Compound, Space group, Case, measured, Theory, Remark, Result
TaWMoP3, Amm2, -, -, revTPSS, doubtful: it includes the strain energy of another functional's geometry, formation energy from the elements -0.7 eV per atom
body-centered cubic elemental rubidium, -, -, -, PW91, -, density of states N(E) averaged over approximately EF ± 0.2 eV 0.906 states/eV per atom; Fermi velocity averaged over the Fermi surface 7.287 10⁵ m/s
FeVO4 (iron(III) vanadate), Cmcm, -, "FeVO4 (P-1): ordered moment 4.51 μB (for Fe, the largest of three sites, along the ellipse's major axis, at 2 K, by neutron diffraction)", GGA-PBEsol, -, largest local spin magnetic moment μ_spin 3.785 μ_B
HfNb3S4O4, Cmmm, -, -, MACE-MPA-0 (machine-learned potential), without LO-TO splitting, top zone-centre optical mode 502 1/cm
tantalum tungsten oxide Ta3WO8, Cmmm, -, -, WC, doubtful: it includes the strain energy of another functional's geometry, formation energy from the elements -2.5 eV per atom
barium calcium tin oxide BaCaSn2O6, Pmm2, -, -, GGA-PBEsol, -, conduction-band effective mass 0.19 m_0
La2Co3Cu3 intermetallic, Pmmm, "biaxial ε∥ = +2.4%, (001) plane", -, GGA-PBEsol, -, computed Eg 0.0 eV
MgGeO2, P4mm, -, -, PBE0@PBE, -, computed minimum direct band gap 3.689 eV